At the HSE06@PBE level, wurtzite indium(III) phosphide (uniaxially strained by +2% along [0001]) shows a calculated minimum vertical band gap of 1.128 eV. When InP (P63mc) is measured, the band gap is 1.42 eV (nanostructure, 300 K, photoluminescence).
At the PBEsol level, VHfN₂ [P-6m2] shows a mean density of states in a window of roughly ±0.2 eV centred on E_F of 0.432 states/eV per atom and a mean carrier speed at the Fermi energy of 3.345 10⁵ m/s.